How well do first-principles methods describe Sm2Te4O11 (C2/c)?

Volume
- calculated, r²SCAN: 15.09 Å³/atom
- experiment: 14.91 Å³/atom (298 K, diffraction)